1. trigonal ordered Ga₀.₂₅Al₀.₇₅N in P3m1, #156: DFT-PBEsol calculated minimum direct band gap 3.299 eV [expt.: Ga0.25Al0.75N (alloy, wurtzite, P63mc): band gap 5.25 eV (film, 300 K, deep-UV photoluminescence)]